Simulation summary

We ran rSCAN on Sn$_{4}$S$_{5}$Se$_{2}$Te (#8) (+1.5% biaxial strain in the (001) plane) and found that its calculated electronic band gap is 0.43 eV.
We ran HSE06@PBE on Cd$_{5}$Mg$_{3}$S$_{7}$Se (#156) and found that its calculated minimum direct band gap is 2.082 eV.
We ran PW91+U on Ag2CoSnO4 (C2/m) (spins alternating (010) planes) and found that its highest spin moment of any atom is 2.725 μ_B.
When Zr$_{2}$CN (#123) (+2.25% uniaxial strain along [100]) is calculated with DFT-LDA, the average volume per atom is 12.2 A^3/atom.
When Pt$_{3}$B (#62) (on the lattice of Ni3B) is calculated with SCAN, the DOS within ~0.4 eV of E$_{F}$ is 0.380 states/eV per atom.
When AlIn$_{3}$N$_{3}$Sb (#25) (+1.2% shear strain between [100] and [001]) is calculated with DFT (PBE), the calculated electronic band gap is 0.00 eV.
When ε-Ti$_{2}$N (#136) (-1% biaxial strain in the (001) plane) is calculated with GFN1-xTB (tight binding), the average volume per atom is 12.2 A^3/atom. In experiments on unstrained Ti2N (P42/mnm), the volume is 12.37 Å³/atom (diffraction).
We ran MACE-MPA-0 (machine-learned potential) on ScCdCuO$_{3}$ (#156) (remark: without LO-TO splitting) and found that its highest Γ-point phonon frequency is 455 cm⁻¹.